crystal & symmetry & experimental value & method & result \\
\hline
RuZnLaBaO$_6$ & P1, No. 1 & - & r2SCAN meta-GGA & B/G ratio 2.57; longitudinal speed of sound 5.73 km s⁻¹; shear-wave speed c$_s$ 2.90 km s⁻¹; Debye velocity 3.25 km s⁻¹; Debye temp. 414 K; glass limit of κ$_{lat}$ 1.2 W m⁻¹ K⁻¹ \\
Ca$_{11}$InSb$_9$ (calcium indium antimonide) & Iba2, No. 45 & - & r²SCAN+rVV10 shifted to the HSE06 gap & index of refraction along a at a wavelength of 589 nm 4.39; index of refraction along b at a wavelength of 589 nm 5.30; n (E ∥ c, λ = 589 nm) 4.43 \\
Y-In-Al compound Y$_5$InAl$_4$ & P4/mmm, No. 123 & - & r2SCAN meta-GGA & cell volume per atom 24 Å³/atom \\
Ni-Rh-Pt-Ga compound NiRhPtGa & I$\bar{4}$m2, No. 119 & - & r2SCAN meta-GGA & mass per unit volume 13.2 g/cm^3 \\
K$_2$MnCl$_6$ (potassium hexachloromanganate(IV)) & Fm$\bar{3}$m, No. 225 & volume 24.92 Å³/atom (diffraction) & r²SCAN+U & cell volume per atom 25 Å³/atom \\
zinc-blende gallium nitride & F$\bar{4}$3m, No. 216 & band gap 3.3 eV (zincblende, 0 K) & HSE06 hybrid DFT & calculated VBM–CBM gap 3.0 eV \\
HfO$_2$ (hafnium oxide) & Pbcn, No. 60 & HfO2 (phase not stated): smallest direct gap 5.9 eV & r2SCAN meta-GGA & calculated direct gap E$_g$,dir with spin-orbit coupling included 5.31 eV \\
CdFe2Br8 & C2/m & - & r²SCAN+U+rVV10 & energy separation to the next valence band of the same spin 0.00 eV \\
Rh-Pt-Cu compound RhPt$_4$Cu$_5$ & P$\bar{1}$, No. 2 & - & r2SCAN meta-GGA & mean Bader charge on rhodium atoms 0.04 e; mean Bader charge on platinum atoms -0.43 e; mean Bader charge on copper atoms 0.33 e \\
NbWB$_2$ (niobium tungsten boride) & Pmc2$_1$, No. 26 & - & r2SCAN meta-GGA & color coordinate L* 77; a* (CIELAB colour) 1; b* coordinate in CIELAB colour space 2; chroma in the CIE L*a*b* colour space 2 \\
Gd2HgO4 & C2/m & - & r2SCAN meta-GGA & density-of-states mass of conduction electrons 1.4 m0; effective density of states in the conduction band at 300 K 4.1e+19 cm⁻³; spacing of the two lowest conduction bands in the spin channel of the CBM 0.24 eV; effective hole mass 5.6 m0; hole density-of-states effective mass 14 m0; hole effective density of states (Nv) at 300 K 1.2e+21 cm⁻³ \\
NiPd$_3$Sb$_2$ (nickel palladium antimonide) & Ibam, No. 72 & - & r2SCAN meta-GGA & plasma frequency ω$_p$ 4.99 eV; RMS Fermi velocity 5.02 ×10⁵ m/s; ρ$_{0λ}$ product 10.7 ×10⁻¹⁶ Ω m²; minimum plasma frequency 4.02 eV; maximum plasma frequency 5.42 eV; product of bulk resistivity and mean free path (ρ$_{0λ}$) along the optimal axis 9.44 ×10⁻¹⁶ Ω m² \\